Calculated properties

PBEsol run on Ga₂AgS₃I (space group Cm, No. 8) finished: electron effective mass = 0.20 mₑ
LAK run on Ti₃Se₂ (space group I4/mmm, No. 139) finished: calculated bandgap energy = 0.0 eV
PET-OMAD-S (machine-learned potential) run on B2NP (space group I-42d), +1% uniaxial strain along [100] finished: average κ_L at 300 K = 193.2 W/m·K, lattice thermal conductivity perpendicular to the c axis at 300 K = 205.4 W/m·K, c-axis lattice thermal conductivity at 300 K = 168.6 W/m·K, mean κ_lat of the monoisotopic crystal at T = 300 K = 206.9 W/m·K
Stillinger-Weber (force field) run on ZnHg₃STe₃ (space group R3m, No. 160) (remark: without LO-TO splitting) finished: maximum zone-center phonon frequency (no LO-TO splitting) = 323 cm^-1
PBEsol run on NiHf₃ (space group P4/mmm, No. 123) finished: lowest zone-center optical phonon frequency (negative if imaginary) = 84.55 cm^-1, phonon contribution to the basal-plane electrical resistivity at 300 K = 39.67 μΩ-cm, phonon resistivity ρ_ph parallel to c at T = 300 K = 41.43 μΩ-cm, mean free path of electrons at 300 K = 3.254 nm
vdW-DF2 run on Cd2SeTe (space group P4/mmm) finished: V/N = 29 Å^3/atom
MACE-MPA-0 (machine-learned potential) run on Hg4S2SeTe (space group I-42m), on the lattice of Cd4S2SeTe finished: lowest zone-center optical phonon frequency (negative if imaginary) = 13.04 cm^-1
r2SCAN run on ordered Mg₀.₇₅Cd₀.₂₅Te (space group P4̄3m, No. 215) finished: calculated bandgap energy = 2.4 eV [expt.: Mg0.75Cd0.25Te (alloy, F-43m): band gap 2.8 eV (film)]
HSE06 run on HfZrS2Te2 (space group P-3m1), +1.5% biaxial strain in the (0001) plane, other dimensions held finished: calculated bandgap energy = 0.0 eV
HSE06 run on Ca₂K₂PAs (space group P4mm, No. 99) finished: calculated bandgap energy = 2.2 eV
RPA@PBEsol run on RhV₂ (space group Fd3̄m, No. 227) (remark: doubtful: it includes the strain energy of another functional's geometry) finished: formation enthalpy = -0.2 eV per atom
HSE06 run on Ga₂CdTe₂Se₂ (space group C2, No. 5) finished: mass density = 5.328 g/cc, avg. NN distance r_NN = 2.528 Å, cell length a = 8.393 Å, unit cell dimension b = 11.30 Å, cell parameter along the c axis = 5.987 Å, conventional unit cell angle β = 133.1 degrees
vdW-DF-cx run on zinc-blende CdS (space group F-43m), +2% uniaxial strain along [001] finished: V/N = 25 Å^3/atom [expt.: unstrained CdS (F-43m): volume 24.81 Å³/atom (diffraction)]
r2SCAN+rVV10 run on AgLiTeBr₆ (space group R3, No. 146) finished: V/N = 28 Å^3/atom
BEEF-vdW run on LiH (space group R3m, No. 160), ε_biax = -4.5% in the (0001) plane finished: calculated bandgap energy = 3.7 eV
r2SCAN run on Na2SrPbBr6 (space group R3) (remark: doubtful) finished: hole effective mass (harmonic mean over directions) = 2.412 mₑ
WC run on In₄Na₂ICl₅ (space group C2/m, No. 12) (remark: doubtful: it includes the strain energy of another functional's geometry) finished: formation enthalpy = -1.1 eV per atom
PBEsol run on CaPdAl6 (space group P4/mmm), -0.8% biaxial strain in the (001) plane finished: lowest zone-center optical phonon frequency (negative if imaginary) = 101.5 cm^-1
rev-vdW-DF2 run on HfTaGaC (space group P-3m1) finished: calculated bandgap energy = 0.0 eV
PBEsol run on LaY (space group P3̄m1, No. 164) finished: V/N = 33 Å^3/atom
r2SCAN run on K4Na2AsP (space group P-6m2) finished: formation enthalpy = -0.5 eV per atom
TASK run on Li₄OBr₂ (space group I4/mmm, No. 139) finished: calculated direct band gap = 7.481 eV
r2SCAN+rVV10 run on Pt₂HfSr (space group P4/mmm, No. 123) finished: average DOS within approximately ±0.2 eV of the Fermi level = 0.519 states/eV per atom, avg. Fermi velocity v_F = 5.375 10⁵ m/s
PET-OMat-S (machine-learned potential) run on Al₂InSc₂N₅ (space group C2/m, No. 12) finished: V/N = 11 Å^3/atom